Q: What does r2SCAN+rVV10 give for Ba2TiSnO6 (barium titanium tin oxide) (Amm2)?
A: The volumetric mass density is 6.62 g cm⁻³, the energy relative to competing phases is 2 meV atom⁻¹ and the crystal binding energy relative to isolated atoms is 5.99 eV atom⁻¹.

Task: estimate the r2SCAN+rVV10 result for D4 silver antimony telluride.
Answer: V/N 28 Å3/atom
As measured, AgSbTe2 (P4/mmm) has a volume of 27.91 Å³/atom (293 K, diffraction).

Q: What does r2SCAN+rVV10 give for GaZrS3 (gallium zirconium sulfide) (P-3m1)?
A: The volumetric mass density is 3.82 g cm⁻³, the energy relative to competing phases is 4 meV atom⁻¹ and the crystal binding energy relative to isolated atoms is 5.03 eV atom⁻¹.

Q: What does r2SCAN+rVV10 with independent particles and HSE06's gap give for indium monotelluride (R3m)?
A: The IPA optical dielectric constant is 8.96, the spread of the absorption onset energy E_onset between polarisations is 1.05 eV, the photovoltaic efficiency limit for an absorber thickness of 500 nm is 24.0 % and the abs. coeff. (589 nm) is 2.53 per μm.

Q: What does r2SCAN+rVV10 give for Bi2Te3 (P-3m1)?
A: The V/N is 36 Å3/atom.
Experimentally, Bi2Te3 (R-3m) has a volume of 33.87 Å³/atom (diffraction).

Q: What does DFT-r2SCAN give for Sr2CaC3S (P21/m) (no spin)?
A: The volumetric mass density is 3.44 g cm⁻³.

Task: estimate the r2SCAN+rVV10 result for RbCu3Br2Cl2 (C2).
Answer: pressure coefficient of the mean refractive index 57.30 10⁻³ per GPa, largest longitudinal-mode acousto-optic figure of merit 94.9 10⁻¹⁵ s³/kg and maximum n⁷p²/(ρv) for Brillouin scattering 1052.7 10⁻⁹ m² s/kg

Task: estimate the the Wannier-Mott model (on r2SCAN's masses and permittivity) result for ZnGa2AsP2H3Se (Cmc2_1).
Answer: exciton Bohr radius (Wannier-Mott model) 28.2 Å and excitonic binding energy EB from the Mott–Wannier model 0.038 eV